GaAl2PAs2 (I-4m2), -1% uniaxial strain along [001] by GGA-PBEsol → cell volume per atom 21.9 Å³ per atom
ZnY2O4 (Cmcm) by MACE-MPA-0 (machine-learned potential) → cell volume per atom 13.7 Å³ per atom
orthorhombic Al4PtRh3 (Pmmm), pressure: 6 GPa by MACE-MPA-0 (machine-learned potential) → cell volume per atom 13.4 Å³ per atom
tetragonal Al2Se4Zn (I-42m), biaxial ε_∥ = -2%, (110) plane by HISS → cell volume per atom 23.1 Å³ per atom; vs experiment: unstrained Al2Se4Zn (I-4): volume = 23.58 Å³/atom (diffraction)
Ti3VCN3 (R3m) by r2SCAN meta-GGA → cell volume per atom 9.4 Å³ per atom
BaCa3Se4 (P63/mmc) by MACE-MPA-0 (machine-learned potential) → cell volume per atom 29.1 Å³ per atom
monoclinic Ca2Mg3Pd2 (C2/m), biaxial ε_∥ = -1%, (001) plane by r2SCAN+rVV10 → cell volume per atom 22.3 Å³ per atom
rhombohedral Ag2Br6Te (R-3) by r2SCAN+rVV10 → cell volume per atom 29.0 Å³ per atom
hexagonal ClLi (P6_3/mmc) by HSEsol+SOC → cell volume per atom 19.1 Å³ per atom; vs experiment: ClLi (Fm-3m): volume = 17.00 Å³/atom (diffraction)
tetragonal CuIrMg4 (I422), pressure: 5 GPa by AM05 → cell volume per atom 16.8 Å³ per atom
TaPdGe2 (P4/nmm) by GGA-PBEsol → cell volume per atom 15.8 Å³ per atom
Ga5N2PAs2 (R3m) by PET-OMat-S (machine-learned potential) → cell volume per atom 18.1 Å³ per atom
monoclinic NOY2 (C2/m) by GGA-PBEsol → cell volume per atom 13.9 Å³ per atom
GaBP2 (P-4m2) by DFT-LDA → cell volume per atom 15.2 Å³ per atom
trigonal BGa3N2P2 (P3m1) by HSE06 hybrid DFT → cell volume per atom 13.6 Å³ per atom
orthorhombic GaLuTe3 (Cmc2_1) by BEEF-vdW → cell volume per atom 36.0 Å³ per atom
monoclinic ordered Ba0.5Ca0.5AuAs0.75P0.25 (Cm), pressure: 2 GPa by PET-MAD-S 1.6 (machine-learned potential) → cell volume per atom 23.6 Å³ per atom
triclinic LiS (P-1) by DFT-LDA → cell volume per atom 16.6 Å³ per atom
monoclinic Br4LiNaSr (Cm), pressure: 3 GPa by r2SCAN meta-GGA → cell volume per atom 27.0 Å³ per atom
tetragonal HfMgSc2 (P4/mmm) by DFT-LDA → cell volume per atom 21.7 Å³ per atom
tetragonal GaS4SrTl (P4/nbm) by DFT-LDA → cell volume per atom 23.1 Å³ per atom
pyrite-type RuSe2 by GGA-PBEsol → cell volume per atom 17.3 Å³ per atom; vs experiment: volume = 17.41 Å³/atom (diffraction)
15R-SZn (R3m), uniaxial [1-100] strain of -4.5% by GGA-PBEsol → cell volume per atom 18.9 Å³ per atom; vs experiment: unstrained SZn (15-layer polytype, R3m): volume = 19.85 Å³/atom (diffraction)
2H-NbS2 (P63/mmc), -1.2% biaxial strain in the (0001) plane by r2SCAN+D3(BJ) → cell volume per atom 18.8 Å³ per atom
Sc4As3Se (Pm-3m) by DFT-LDA → cell volume per atom 19.1 Å³ per atom
orthorhombic ordered Sn0.5Si0.5O2 (Pnc2) by r2SCAN meta-GGA → cell volume per atom 9.8 Å³ per atom
triclinic Cd3Mg2Se6Zn (P1) by PET-OMat-S (machine-learned potential) → cell volume per atom 27.8 Å³ per atom
Rb4HCl2Br (P2/m) by B1WC → cell volume per atom 35.2 Å³ per atom
monoclinic Au3Ti2 (C2/m) by HSE06 hybrid DFT (remark: doubtful) → cell volume per atom 17.0 Å³ per atom
rhombohedral Bi2Te3, uniaxial [1-100] strain of -1.2% by HSE06+D3 → cell volume per atom 34.5 Å³ per atom; vs experiment: unstrained Bi2Te3 (R-3m): volume = 33.87 Å³/atom (diffraction)
Sc2Ni5RhB4 (Cmmm) by optB88-vdW → cell volume per atom 10.9 Å³ per atom
Ca2NiAuIn4 (Amm2) by r2SCAN meta-GGA → cell volume per atom 22.5 Å³ per atom